1. PtCo2Ni9 [P4/mmm], at 4 GPa: EAM (force field) V/N 10.9 Å³ per atom
2. KLiSn4I10 [I422]: r²SCAN V/N 38.7 Å³ per atom
3. ScNiAl2 [Cmcm], +2.4% strain applied along the [100] axis: PET-OMAD-S (machine-learned potential) V/N 15.7 Å³ per atom
4. NbIr2Al5 [I4/mmm]: HSE V/N 14.8 Å³ per atom
5. BaNiPdP4 [I-4m2], -1.5% strain applied along the [100] axis: HSEsol V/N 18.0 Å³ per atom
6. GaBr2 [Cm]: rev-vdW-DF2 V/N 32.8 Å³ per atom
7. C4H5IN2O [P-1], at 2 GPa: PET-MAD-S 1.6+D3(BJ) (machine-learned potential) V/N 10.3 Å³ per atom; vs observed: C4H5IN2O (P-1) at ambient pressure: volume 12.42 Å³/atom (296 K, diffraction)
8. hexagonal diamond Si: optPBE-vdW V/N 20.6 Å³ per atom; vs observed: Si (Fd-3m): volume 20.02 Å³/atom (300 K, diffraction)